Ac2ZnPb (space group Fm-3m), La substituting for Ac, 1 in 16 | DFT-r2SCAN | electronic density of states near the Fermi level (within about 0.4 eV): 0.841 states/eV per atom
L12 FeNi$_3$ (space group Pm$\bar{3}$m) | SevenNet-0 (machine-learned potential) | mean atomic volume: 11.0 A^3/atom; vs observed: volume = 11.14 Å³/atom (diffraction)
Bi$_2$Sb$_2$Se$_3$Te$_3$ (space group R3m), substitutional Br impurity at the Te site (Br$_{Te}$) (site 2 of 3), sublattice concentration 1/12 | r2SCAN+D3(BJ) | a: 4.225 Å | c: 60.08 Å | average distance from the dopant site to its 3 nearest neighbors: 3.010 Å | volume change per atom: 0.322 %
Mg$_5$O$_6$Zn (space group P2/m), substitutional N impurity at the O site (N$_{O}$) (site 3 of 4), 8.33% N doping | DFT (LDA) | total magnetization of the cell: 1 Bohr magnetons | maximum site-projected spin moment: 0.489 Bohr magnetons
chalcopyrite CuGaSe$_2$ (space group I$\bar{4}$2d), (110)-oriented surface, d$_{slab}$ = 9.9 Å | DFT-r2SCAN (remark: doubtful: it includes the strain energy of another functional's geometry) | surface energy per unit area: 0.43 J m-2
CdCu$_2$La$_2$ (space group Cmmm) | DFT-PBE | mean atomic volume: 24.7 A^3/atom
IrO$_4$Pt (space group P$\bar{3}$m1), substitutional Cl impurity at the O site (Cl$_{O}$) (next to 3 Pt), 6.25% Cl-doped, under -1.6% (0001) epitaxial strain | PBE+D3(BJ) | electronic density of states near the Fermi level (within about 0.4 eV): 0.461 states/eV per atom
Sr2MgB2O6 (space group C2/m) | MACE-MPA-0+D3(BJ) (machine-learned potential) | formation enthalpy: -3.04 eV atom⁻¹
GaNbO$_4$ (space group Cmmm), (010)-oriented surface, d$_{slab}$ = 10.0 Å | DFT-r2SCAN | surface energy per unit area: 0.46 J m-2
Hf$_2$S$_4$Se$_3$TeZr$_2$, atomically thin sheet | DFT-PBEsol | conduction band minimum below the vacuum level: 5.16 eV
L12 Ir$_3$Nb | DFT-PBE | formation enthalpy: -0.61 eV atom⁻¹
Al$_2$RhRu (space group P4/mmm) | DFT-PBEsol (remark: doubtful) | electronic density of states near the Fermi level (within about 0.4 eV): 0.407 states/eV per atom
Pt$_2$S$_6$Sn (space group P$\bar{3}$m1), neutral S antisite on the Sn site (S$_{Sn}$), supercell size: 36 atoms | HSE06@PBE | calculated maximum gap around the Fermi energy: 0.772 eV | calculated HOMO-LUMO energy gap ΔE$_{HL}$: 0.772 eV
Cr$_3$Se$_4$ (space group C2/m), (001)-oriented surface, d$_{slab}$ = 11.2 Å | DFT (LDA) | electronic density of states near the Fermi level (within about 0.2 eV): 0.492 states/eV per atom | spin polarization near the Fermi level: 39.52 % | maximum site-projected spin moment: 3.504 Bohr magnetons
ordered Sc$_{0.6}$In$_{0.4}$N (space group C2/m) | PET-MAD-S 1.6 (machine-learned potential) | bulk modulus B: 198 GPa
4H-S$_2$Sn, atomically thin sheet, 2L | DFT (LDA) | VBM depth below vacuum: 6.87 eV; vs observed: S2Sn (P-3m1): ionisation energy = 6.54 eV
C$_2$PdRb$_2$ (space group P$\bar{3}$m1), (11$\bar{2}$0)-oriented surface, d$_{slab}$ = 10.9 Å | DFT-PBE | calculated direct gap E$_g$,dir: 1.315 eV; vs observed: bulk C2PdRb2 (P-3m1): smallest direct gap = 2.77 eV (powder, diffuse reflectance)
HfPtSe$_2$Te$_2$ (space group Pm) | PBE+D3(BJ) | a: 6.136 Å | b-axis lattice constant: 3.835 Å | c: 6.225 Å | density: 8.922 g/cc | average nearest-neighbour interatomic distance: 2.623 Å | conventional unit cell angle β: 91.33 degrees
NbTaAl6 (space group Cmmm), Ge substituting for Al (site 2 of 3), 1 in 24 | DFT-PBEsol | substitution energy: 0.49 eV
TiVO4, sheet | DFT-PBEsol | maximum site-projected spin moment: 0.919 Bohr magnetons
Ge$_2$NiPt (space group Pmc2$_1$), (010)-oriented surface, d$_{slab}$ = 6.0 Å | MACE-MPA-0 (machine-learned potential) | surface energy per unit area: 1.33 J m-2
CsScBr2Cl (space group Cmmm), neutral Cs vacancy, under +2.25% of biaxial strain in the (110) plane, 30-atom cell | DFT-PBEsol | mean radial shift ⟨Δr⟩ of the defect's first neighbours (negative if inward): 0.022 Å | displacement d$_{max}$ of the most displaced host atom: 0.071 Å
Al$_2$Mo (space group Cmmm), (010)-oriented surface, d$_{slab}$ = 6.1 Å | DFT-r2SCAN | E$_{vac}$ − E$_F$: 4.28 eV
BiCdClO$_2$ (space group P2$_1$/m), atomically thin sheet, 2L | HSE06@PBE | VBM depth below vacuum: 7.93 eV
TaNbO5 (space group P2/m) | DFT-PBEsol | a: 5.682 Å | b-axis lattice constant: 3.559 Å | c: 12.04 Å
AgMn$_2$Ni (space group P4/mmm), (110)-oriented surface, d$_{slab}$ = 8.1 Å | DFT-PBE (remark: doubtful) | electronic density of states near the Fermi level (within about 0.2 eV): 0.463 states/eV per atom | spin polarization near the Fermi level: -35.34 %
BiSeBr (space group Pnma), neutral Bi vacancy, 24-atom cell, from the pure elements | PBE+D3(BJ) | defect formation enthalpy ΔH$_f$: 2.91 eV
AlCuTi$_2$ (space group Pmmm), (110)-oriented surface, d$_{slab}$ = 4.6 Å | EAM (force field) (remark: doubtful: the cells may differ in a second way, such as a distortion that only some of them made, so their differences needn't come from the stated change) | surface energy per unit area: 1.23 J m-2
Al$_7$Ni (space group P$\bar{1}$) | DFT-r2SCAN | electronic density of states near the Fermi level (within about 0.4 eV): 0.388 states/eV per atom
GaIn3As4 (space group R3m), (11-20) surface, 8.6 Å film | HSE06+D3(BJ)-ATM | calculated direct gap E$_g$,dir: 1.438 eV; vs observed: bulk GaIn3As4 (alloy, F-43m): band gap = 0.57 eV (13 K, photoluminescence)
FeAs2 (space group Pnnm), (100) surface, 10.5 Å film | rev-vdW-DF2 (remark: doubtful) | E$_{vac}$ − E$_F$: 4.86 eV
CdZnF4 (space group Cmmm), (100) surface, 13.9 Å film | RPBE (remark: doubtful: it includes the strain energy of another functional's geometry) | surface energy per unit area: 0.29 J m-2